| crystal | symmetry | system | measured | functional | remark | result |
|---|---|---|---|---|---|---|
| Hf2SiO | P63/mmc, hexagonal | (0001)-plane biaxial strain: +1% | - | HSE06 | - | calculated band gap 0.00 eV |
| W2C | I4/mcm | - | - | MACE-MPA-0 (machine-learned potential) | - | volume 11.9 Å³ per atom |
| Rb2InSbTe4 | P2/m | on the lattice of Rb2YSbTe4 | - | r²SCAN | doubtful | mean electronic relative permittivity 9.412; long-wavelength refractive index (mean over directions) 3.068 |
| RbKCaSnO4 | P2/m, monoclinic | - | - | optB88-vdW | - | volume 15.6 Å³ per atom |
| Sr2MgS3 | P-3m1, trigonal | - | - | PBEsol | - | lowest optical phonon at the zone centre (negative if imaginary) 90.99 cm⁻¹; mean electronic relative permittivity 5.235; mean lattice thermal conductivity at 300 K 3.328 W/(m K); lattice thermal conductivity across the c axis at 300 K 3.205 W/(m K); lattice thermal conductivity along the c axis at 300 K 3.574 W/(m K); mean lattice thermal conductivity at 300 K with a single isotope of each element 3.349 W/(m K) |
| In3Te2S2 | C2/m | - | - | PET-OMat-S (machine-learned potential) | - | bulk modulus 35 GPa |
| Hf2AlC | R3m, rhombohedral | - | - | PBEsol | - | bulk modulus 142 GPa |
| ordered PbS0.2Te0.8 | R3m, rhombohedral | - | - | HSE06 | - | calculated smallest direct gap 1.506 eV |
| Rb2SeI4 | I4/mmm, tetragonal | - | - | r²SCAN | - | electron effective mass 0.54 electron masses |
| Cd2Mg3S2Te3 | R3m | - | - | AM05 | - | lowest optical phonon at the zone centre (negative if imaginary) 17.81 cm⁻¹ |
| CoNi3Cu2Sn2 | Fmmm, orthorhombic | at p = 6 GPa | - | r²SCAN | - | lattice constant a 7.009 Å; lattice constant b 7.518 Å; lattice constant c 7.566 Å; density 9.989 g/cm³; mean distance to the nearest neighbour 2.570 Å; shortest distance from Ni to its first shell of neighbours 2.570 Å |
| ordered ZnSe0.375Te0.625 | P3m1, trigonal | - | - | MGGAC | - | electron effective mass 0.20 electron masses |
| Mo3As | Pm-3n, cubic | - | - | r²SCAN | without LO-TO splitting | highest zone-center phonon 282 cm⁻¹ |
| ordered Sn0.5Ge0.25Si0.25 | Pmm2, orthorhombic | uniaxial ε_[010] = -2.25%, ε⊥ = 0 | - | r²SCAN | - | density of states within about 0.2 eV of the Fermi level 0.039 states/eV per atom; energy relative to the unstrained cell 5.513 meV/atom; uniaxial stress, positive in tension -2.729 GPa |
| In4GaAl3P8 | P-4m2, tetragonal | - | - | PET-OMat-S (machine-learned potential) | - | bulk modulus 70 GPa |
| ordered Mg0.25Zn0.75Te | P-43m, cubic | (110)-plane biaxial strain: +3% | unstrained Mg0.25Zn0.75Te (alloy, F-43m): band gap = 2.4 eV (UV-vis-NIR transmittance) | GW (G0W0 from PBE) | - | calculated smallest direct gap 1.814 eV |